{"formula": "ordered PtS0.5SeTe0.5", "sg": "P3m1, trigonal", "xc": "rev-vdW-DF2", "remark": "without LO-TO splitting", "highest-frequency Γ mode without LO–TO splitting [cm⁻¹]": 249}
{"formula": "sphalerite (ZnS)", "case": "(001)-plane biaxial strain: +1%", "xc": "CHGNet 0.3.0 (machine-learned potential)", "remark": "without LO-TO splitting", "highest-frequency Γ mode without LO–TO splitting [cm⁻¹]": 231, "measured": "unstrained ZnS (F-43m): highest zone-centre phonon 276.9 cm⁻¹ (inelastic neutron scattering at room temperature)"}
{"formula": "Pb3Se2Te", "sg": "P-3m1, trigonal", "case": "+1.5% biaxial strain in (0001), no Poisson relaxation", "xc": "PBEsol", "remark": "without LO-TO splitting", "highest-frequency Γ mode without LO–TO splitting [cm⁻¹]": 136}
{"formula": "ordered Hf0.5Zr0.5N", "sg": "C2/m, monoclinic", "xc": "MACE-MPA-0 (machine-learned potential)", "remark": "without LO-TO splitting", "highest-frequency Γ mode without LO–TO splitting [cm⁻¹]": 477}
{"formula": "hcp Ru", "sg": "P6_3/mmc, hexagonal", "case": "(0001)-plane biaxial strain: +1.5%", "xc": "EAM (force field)", "remark": "without LO-TO splitting", "highest-frequency Γ mode without LO–TO splitting [cm⁻¹]": 339}
{"formula": "ScRh3C", "sg": "Pm-3m, cubic", "xc": "PBEsol", "remark": "without LO-TO splitting", "highest-frequency Γ mode without LO–TO splitting [cm⁻¹]": 450}
{"formula": "ZrTi2", "sg": "P6/mmm, hexagonal", "xc": "PBE", "remark": "without LO-TO splitting", "highest-frequency Γ mode without LO–TO splitting [cm⁻¹]": 186}
{"formula": "beta-CuCl", "xc": "PBE", "remark": "without LO-TO splitting", "highest-frequency Γ mode without LO–TO splitting [cm⁻¹]": 247, "measured": "CuCl (F-43m): highest zone-centre phonon 166 cm⁻¹ (4.2 K, inelastic neutron scattering)"}